First-principles data

DFT (r2SCAN) predicts that orthorhombic Nb6Cu4Ga3 [P212121, #19] has a volume of 15.0 Å³ per atom.
DFT (r2SCAN) gives monoclinic Sr4NiAu [P21/c, #14] a formation energy of -0.27 eV per atom.
DFT (r2SCAN) gives V5Al [P-3m1] a magnetic moment of 0.00 μB per atom.
r²SCAN+rVV10 gives sulvanite Cu3VS4 a density of 4.04 g/cm³, an energy above competing phases of -98 meV/atom and a cohesive energy of 4.40 eV/atom. When it is measured, the density is 4 g/cm³ (sulvanite).
GW (G₀W₀@r²SCAN) predicts that monoclinic NaCa3SbTe5 [Cm, #8] (start: r²SCAN) has a computed band gap of 2.12 eV.
r²SCAN+rVV10, for the best-conducting or the mean polarisation predicts that tetragonal Li11Cd7Sn2As8 [P-4m2, #115] (remark: above a zero of ε1 at 1.29 eV that is too damped to count) has an energy of the lowest plasmon for the best-conducting or the mean polarisation of 12.39 eV.
r²SCAN, for the best-conducting or the mean polarisation predicts that hexagonal WCoP2 [P63/mmc, #194] has a photon energy at which transitions between bands give an ε2 of 1 for the best-conducting or the mean polarisation of 0.70 eV and an energy of the lowest plasmon for the best-conducting or the mean polarisation of 23.37 eV.
DFT (r2SCAN) gives TaP [Fm-3m] a volume of 16.0 Å³ per atom.
DFT (r2SCAN) gives trigonal IrCuSnSb [P3m1, #156] a shear modulus of 40.1 GPa and a Young's modulus of 108 GPa.
DFT-PBEsol gives MgPd3In [I4mm] a density of 9.54 g/cm³ and a states at Fermi level of 0.40 per eV per atom.
r²SCAN+rVV10 predicts that monoclinic TmAg2SbS4 [C2, #5] (remark: 4f moments left out) has a magnetic moment of 0.00 μB per atom.
DFT (r2SCAN) gives Na2TiO3 [C2/m] a computed band gap of 3.42 eV.
r²SCAN+rVV10 predicts that orthorhombic ordered Na0.25Li0.75I [Pmn21, #31] has a largest coupling of a longitudinal thickness vibration of 7.2 %, a largest longitudinal piezoelectric strain coefficient of 30.7 pC/N, a largest longitudinal piezoelectric stress coefficient of 0.26 C/m², a largest transverse coefficient e31,f of a clamped film of 0.29 C/m², a largest longitudinal piezoelectric voltage coefficient of 569.0 mV m/N and a largest harvesting figure e31,f²/ε of 1.9 GPa.
DFT (LDA) gives tetragonal KMgCl3 [P4/mbm, #127] a depth of absorption at 30.4 nm by TDDFT of 119.0 nm, a depth of absorption at 58.4 nm by TDDFT of 12.4 nm, a reflectance at 30.4 nm by TDDFT of 0.48 %, a reflectance at 58.4 nm by TDDFT of 5.4 % and a depth of absorption at 30.4 nm over that at 58.4 nm of 9.6.
DFT (r2SCAN) gives cubic Li2PdAu [Fm-3m, #225] a magnetic moment of 0.00 μB per atom.
r²SCAN+D3 gives rhombohedral Bi2TeS2 [R-3m, #166] a volume of 28.9 Å³ per atom.
r²SCAN+rVV10 with independent particles and HSE06's gap gives LiAgNb2O6 [Cc] (gap: HSE06, wavelength: 1310, thickness: 500) a spread of the onset of absorption between polarisations of 0.23 eV, an absorption coefficient at 1310 nm of 0.00 per μm, a limiting solar efficiency of a film 500 nm thick of 2.1 %, an electronic permittivity by independent particles of 5.33 and a Abbe number of 17.6.
DFT (r2SCAN) gives orthorhombic ScHfNi2H6 [Amm2, #38] a formation energy of -0.48 eV per atom.
r²SCAN+rVV10 gives L21 LaAg2In a density of 8.51 g/cm³, an energy above competing phases of 13 meV/atom, a cohesive energy of 3.70 eV/atom and a states at Fermi level of 0.35 per eV per atom.
hybrid DFT (HSE06) predicts that defect chalcopyrite CdIn2Te4 [I-4, #82] has a computed least direct gap of 1.67 eV and a computed band gap with spin-orbit coupling of 1.36 eV. As measured, it has a smallest direct gap of 1.25 eV (293 K, unpolarized, optical absorption) and a band gap of 1.2 eV (295 K, photocurrent spectroscopy).
DFT (r2SCAN) gives BaCu2Ga [P63/mmc] a volume of 22.5 Å³ per atom.
a switching path (energies and Berry phases in r²SCAN) gives orthorhombic Rb2ZrTe2Se [Cmc21, #36] an ideal switching field of 7.3 MV/cm.
anisotropic Eliashberg theory in PBEsol predicts that Mo2H3 [P-3m1] has a superconducting temperature by anisotropic Eliashberg theory of 0.5 K.
the Bethe-Salpeter equation (on r²SCAN's bands) gives K5BN2Cl2 [Immm] a binding energy of the lowest singlet exciton by the Bethe-Salpeter equation of 0.900 eV, a separation of the lowest singlet from the first that isn't dark of 218 meV and a height of the lowest singlet exciton above the lowest triplet of 38.1 meV.
DFT (r2SCAN) predicts that TlPb3Se4 [Pm-3m] has a formation energy of -0.58 eV per atom.
r²SCAN+rVV10 predicts that trigonal In2MoS2 [P3m1, #156] (wavelength: 633, thickness: 10) has a yellowness b* of -1, a chroma C* of 13, a share of sunlight that a flat surface absorbs of 29 %, a transmittance of daylight through a film 10 nm thick of 40 %, a width of the hyperbolic range of photon energy of 0.32 eV and a contrast of the reflectance between polarisations at 633 nm of 5 points.
DFT-PBE gives tetragonal Mg2Hg2In [I4mm, #107] (wavelength: 250, thickness: 10) a chroma C* of 0.00, a share of sunlight that a flat surface absorbs of 14 %, a transmittance of daylight through a film 10 nm thick of 19 %, a width of the hyperbolic range of photon energy of 0.00 eV and a contrast of the reflectance between polarisations at 250 nm of 2 points.
DFT (r2SCAN) gives orthorhombic FeNb3N3 [Pmma, #51] a magnetic moment of 0.00 μB per atom.
HSE06+D3 predicts that rhombohedral ordered W0.5Mo0.5Se2 [R3m, #160] has a formation energy of -0.67 eV per atom.
r²SCAN+rVV10 predicts that hexagonal In3TaSe2 [P-6m2, #187] has a width of the clear window above the lowest plasmon of 0.00 eV, a width of the hyperbolic range of photon energy of 0.14 eV, a chroma C* of 7, a lightness L* of 85, a redness a* of 1 and a yellowness b* of 7.
r²SCAN+rVV10 gives tetragonal NaBF4 [I-4, #82] a density of 2.68 g/cm³ and a cohesive energy of 4.99 eV/atom. Experimentally, NaBF4 (phase not stated) has a density of 2.47 g/cm³ (298 K, orthorhombic crystals).
isotropic Eliashberg theory in PBEsol predicts that tetragonal Ti4Mo3Zn [P4mm, #99] has a superconducting temperature by isotropic Eliashberg theory of 7.3 K.